First-principles data

Calculations on Ti8AgAuIn6 (space group I4/mmm) with mBEEF yield a calculated bandgap energy of 0.00 eV.
Calculations on Pb2Hf2ZrO8 (space group C2/m) (20 GPa) with HSE06 yield a calculated bandgap energy of 4.17 eV.
With HSE12s, we obtain for Zr4WC4 (space group I4/m) a calculated bandgap energy of 0.00 eV.
Calculations on AgSe2O5 (space group C2/c) ((001) biaxial strain, ε = -3%) with optPBE-vdW yield a calculated bandgap energy of 0.00 eV.
With PBEsol, we obtain for Na3ScCl6 (space group R-3) (lattice parameters set to Na3LuCl6 values) a calculated bandgap energy of 4.09 eV.
With r2SCAN, we obtain for HoSeH (space group P-6m2) (remark: not the ground state) a calculated bandgap energy of 0.00 eV.
With PBEsol, we obtain for WMoRuNi (space group Pmm2) (+1.6% strain along [010], no Poisson relaxation) a calculated bandgap energy of 0.00 eV.
With HSE06, we obtain for Ti2NbMoSe8 (space group Cm) ((100) biaxial strain, ε = +1%) a calculated bandgap energy of 0.00 eV.
With DD-RSH-CAM, we obtain for BaSF (space group C2/m) a calculated bandgap energy of 4.79 eV. Experiment gives BaSF (C2/m) a band gap of 2.7 eV (optical reflectance).
Calculations on NdSBr (space group P4/nmm) with PBEsol yield a calculated bandgap energy of 0.17 eV.
With HSE12s, we obtain for ε-indium(II) selenide (uniaxial [11-20] strain of +2.4%) a calculated bandgap energy of 1.08 eV. In the lab, unstrained InSe (P-6m2) shows a band gap of 1.31 eV (4 K, near-band-edge photoluminescence peak).
Calculations on Ta3Co5 (space group Cmmm) (-3.6% uniaxial strain along [010]) with PBEsol yield a calculated bandgap energy of 0.00 eV.
With PBEsol, we obtain for Lu6O3N2 (space group C2/m) (+1.5% biaxial strain in the (100) plane) a calculated bandgap energy of 0.00 eV.
Calculations on SiMnSe4 (space group C2/m) ((100) biaxial strain, ε = -0.5%) with HSE06 yield a calculated bandgap energy of 0.00 eV.
With HSEsol, we obtain for Cr3NbHf2N6 (space group P3m1) (2.5 GPa) a calculated bandgap energy of 0.00 eV.
Calculations on NiCuAl (space group Imma) (at 3 GPa) with HSE06 yield a calculated bandgap energy of 0.00 eV.
With GW (G₀W₀@r2SCAN), we obtain for MnHgF2 (space group C2/m) ((001) biaxial strain, ε = +3%) a calculated bandgap energy of 1.83 eV.
With HSE06, we obtain for La2Pd4Al3Si (space group P-4m2) a calculated bandgap energy of 0.00 eV.
Calculations on Sc3Ni4Zn2 (space group C2/m) (lattice parameters set to Sc3Pd4Zn2 values) with r2SCAN+rVV10 yield a calculated bandgap energy of 0.00 eV.
With HSE06, we obtain for zinc monoselenide (ZnSe) (shear strain of +1.2% between the [110] and [001] directions) a calculated bandgap energy of 2.31 eV. In experiments on unstrained ZnSe (F-43m), the band gap is 2.67 eV (300 K, direct).
Calculations on Eu2MgZnAl6 (space group C222) ((100) biaxial strain, ε = +3%) with r2SCAN yield a calculated bandgap energy of 0.00 eV.
Calculations on ZrHfSe2Te2 (space group P2/m) (uniaxial [100] strain of +1.5%) with vdW-DF3-opt1 yield a calculated bandgap energy of 0.00 eV.
Calculations on C6H16Al2Cl4N2 (space group P-1) (at 1 GPa) with HSE06+D3(BJ) yield a calculated bandgap energy of 7.03 eV.
With PBEsol, we obtain for CaCo3CuB (space group P6/mmm) ((0001) biaxial strain, ε = -1.5%) a calculated bandgap energy of 0.00 eV.